Computed values

Q: What does SevenNet-l3i5 (machine-learned potential) give for Ag2 Mn1 (P4/nmm, #129) (remark: not the ground state)?
A: The bulk elastic modulus is 77 GPa.

Task: estimate the PET-MAD-S 1.6 (machine-learned potential) result for ordered In0.5Ga0.5P0.25Sb0.75 (P3m1, #156).
Answer: bulk elastic modulus 49 GPa

Q: What does MACE-MPA-0 (machine-learned potential) give for O9 Pb1 Sn4 (C2, #5) (remark: doubtful: the cell is unstable against strain in DFT)?
A: The bulk elastic modulus is 75 GPa.

Task: estimate the PET-OMat-S (machine-learned potential) result for Ag1 Pd4 Y1 (F-43m, #216).
Answer: bulk elastic modulus 122 GPa

Q: What does PBEsol give for P1 Si1 Tl1 (R3m, #160)?
A: The bulk elastic modulus is 63 GPa.

Q: What does PET-OMat-S+D3(BJ) (machine-learned potential) give for Al1 P1 S1 Sn1 (P3m1, #156)?
A: The bulk elastic modulus is 35 GPa.

Task: estimate the MACE-MPA-0 (machine-learned potential) result for ordered Zn0.75Cd0.25O (Pmmm, #47).
Answer: bulk elastic modulus 157 GPa

Q: What does HSE06 give for ordered Cs0.25K0.25Rb0.5MgAs (I4mm, #107)?
A: The bulk elastic modulus is 23 GPa.

Q: What does PBEsol give for Hf1 In1 Mo1 N1 (P-3m1, #164)?
A: The bulk elastic modulus is 167 GPa.

Q: What does PBEsol give for ordered Mg0.5Hg0.5O (P6_3/mmc, #194)?
A: The bulk elastic modulus is 105 GPa.

Task: estimate the PBEsol result for C3 Y4 (I-43d, #220).
Answer: bulk elastic modulus 86 GPa

Q: What does PET-OMAD-S (machine-learned potential) give for trigonal barium silicide (P-3m1, #164) (at a pressure of 2 GPa)?
A: The bulk elastic modulus is 61 GPa.
When BaSi2 (Pnma) is measured, the bulk modulus is 27.94 GPa (powder, high-pressure X-ray diffraction).

Task: estimate the PBEsol result for Al5 Cu1 Rh4 (P4/mmm, #123).
Answer: bulk elastic modulus 193 GPa

Task: estimate the PBEsol result for ordered AlP0.75As0.25 (Amm2, #38).
Answer: bulk elastic modulus 83 GPa

Task: estimate the PET-OMAD-S (machine-learned potential) result for Be1 Mg1 P4 Pb2 (I-4, #82).
Answer: bulk elastic modulus 59 GPa

Task: estimate the MACE-MPA-0 (machine-learned potential) result for BaSrRu4P4 (Cmmm).
Answer: bulk elastic modulus 100 GPa